## PtGa, (110) film, about 10 Å thick
r2SCAN+SOC results
work function: 4.79 eV

## ZrS$_2$, neutral vacancy on the S sublattice in a sheet, 36-atom cell
LDA results
net spin moment of the cell: 0.085 μB
largest spin moment on one atom: 0.004 μB

## MoO$_3$-II (space group P2$_1$/m, No. 11), two-dimensional crystal, 1 layer
WC results
electron affinity: 6.80 eV
observed: MoO3 (Pnma): electron affinity 6.4 eV

## vacancy-ordered double perovskite cesium hexachloroplatinate (space group Fm-3m, No. 225)
PET-MAD-S 1.6 (machine-learned potential) results
volume: 30.7 Å³/atom
observed: volume 29.41 Å³/atom (diffraction)